CdAs2 (space group I4122) | PET-MAD-S 1.6 (machine-learned potential) | direction-averaged lattice contribution to the thermal conductivity at 300 K: 3.093 W/m·K | lattice contribution to the thermal conductivity normal to the c axis at 300 K: 2.468 W/m·K | κ_L,c(300 K): 4.342 W/m·K | direction-averaged lattice contribution to the thermal conductivity at 300 K with every element isotopically pure: 3.112 W/m·K
Ga2AlN3 (space group P3m1), -1% biaxial strain in the (0001) plane | PET-OMAD-S (machine-learned potential) | direction-averaged lattice contribution to the thermal conductivity at 300 K: 131.8 W/m·K | lattice contribution to the thermal conductivity normal to the c axis at 300 K: 147.6 W/m·K | κ_L,c(300 K): 100.1 W/m·K | direction-averaged lattice contribution to the thermal conductivity at 300 K with every element isotopically pure: 146.3 W/m·K
B3 AlAs, at 0.5 GPa | PET-OMat-S (machine-learned potential) | direction-averaged lattice contribution to the thermal conductivity at 300 K: 74.08 W/m·K | direction-averaged lattice contribution to the thermal conductivity at 300 K with every element isotopically pure: 74.08 W/m·K; vs measured: AlAs (sphalerite, F-43m) at ambient pressure: thermal conductivity = 84 W/(m K) (300 K)
ordered Sc0.5Ga0.5N (space group R-3m, #166) | PET-OMat-S (machine-learned potential) | direction-averaged lattice contribution to the thermal conductivity at 300 K: 8.125 W/m·K | lattice contribution to the thermal conductivity normal to the c axis at 300 K: 8.519 W/m·K | κ_L,c(300 K): 7.339 W/m·K | direction-averaged lattice contribution to the thermal conductivity at 300 K with every element isotopically pure: 8.155 W/m·K
stishovite (SiO2) (space group P42/mnm, #136) | PET-MAD-S 1.6 (machine-learned potential) | direction-averaged lattice contribution to the thermal conductivity at 300 K: 74.54 W/m·K | lattice contribution to the thermal conductivity normal to the c axis at 300 K: 59.37 W/m·K | κ_L,c(300 K): 104.9 W/m·K | direction-averaged lattice contribution to the thermal conductivity at 300 K with every element isotopically pure: 76.07 W/m·K; vs measured: thermal conductivity = 80 W/(m K) (single crystal, 295 K, time-domain thermoreflectance)
O3-CoNaO2 (space group R-3m, #166) | PET-OMAD-S (machine-learned potential) | direction-averaged lattice contribution to the thermal conductivity at 300 K: 30.86 W/m·K | lattice contribution to the thermal conductivity normal to the c axis at 300 K: 40.77 W/m·K | κ_L,c(300 K): 11.05 W/m·K | direction-averaged lattice contribution to the thermal conductivity at 300 K with every element isotopically pure: 30.88 W/m·K; vs measured: thermal conductivity = 37 W/(m K) (in the basal plane, 300 K)
LiF (space group Fm-3m), at 4.5 GPa | PBEsol | direction-averaged lattice contribution to the thermal conductivity at 300 K: 21.31 W/m·K | direction-averaged lattice contribution to the thermal conductivity at 300 K with every element isotopically pure: 21.52 W/m·K; vs measured: LiF (cubic, Fm-3m) at ambient pressure: thermal conductivity = 11.3 W/(m K)
AlB2N3 (space group I-4m2, #119), -0.5% biaxial strain in the (100) plane | PET-OMat-S (machine-learned potential) | direction-averaged lattice contribution to the thermal conductivity at 300 K: 172.0 W/m·K | lattice contribution to the thermal conductivity normal to the c axis at 300 K: 199.4 W/m·K | direction-averaged lattice contribution to the thermal conductivity at 300 K with every element isotopically pure: 184.2 W/m·K